{"formula": "zinc-blende InSb", "sg": "F-43m", "xc": "DFT-LDA", "a-axis lattice constant [angstrom]": 6.450, "observed": "a = 6.48 Å (300 K)"}
{"formula": "cubic Laves phase GdAl2", "xc": "AM05", "ΔHf [eV per atom]": -0.54}
{"formula": "Tl2TeBr6", "sg": "P4/mnc", "xc": "r2SCAN0", "volume [Å3/atom]": 33.8, "observed": "volume 33.10 Å³/atom (diffraction)"}
{"formula": "spessartine (Mn3Al2Si3O12)", "xc": "optB88-vdW", "volume [Å3/atom]": 10.0, "observed": "volume 9.78 Å³/atom (156 K, diffraction)"}